tetragonal Hf₂LaNaO₆ (P4/mmm) by revTPSS → computed minimum direct band gap 3.879 eV
tetragonal CuFSSr (P4/nmm) by PET-MAD-S 1.6+D3(BJ) (machine-learned potential) → V/N 16 Å3/atom [lab value: volume = 16.94 Å³/atom (diffraction)]
monoclinic TaTi₄V₂W₂ (C2/m) by MACE-MPA-0 (machine-learned potential) (remark: without LO-TO splitting) → top zone-centre optical mode 241 cm⁻¹
monoclinic Au₂NiSn₄ (C2/m) by r²SCAN → lattice parameter along the a axis 12.76 Å, lattice constant b 4.125 Å, c-axis lattice parameter 6.836 Å, density 10.07 g/cm^3, average nearest-neighbour interatomic distance 2.660 Å, lattice parameter β (conventional cell) 121.8 degrees
orthorhombic Co₄CuPt (Pmm2) by GGA-PBEsol → V/N 11 Å3/atom
LaGa2 (P6/mmm) by SG4 (remark: without LO-TO splitting) → top zone-centre optical mode 248 cm⁻¹
orthorhombic Co₅MoTaW (Amm2) by GGA-PBEsol → V/N 12 Å3/atom
ScBiH2ClI3 (P3m1) by rVV10 → E_form -0.9 eV/atom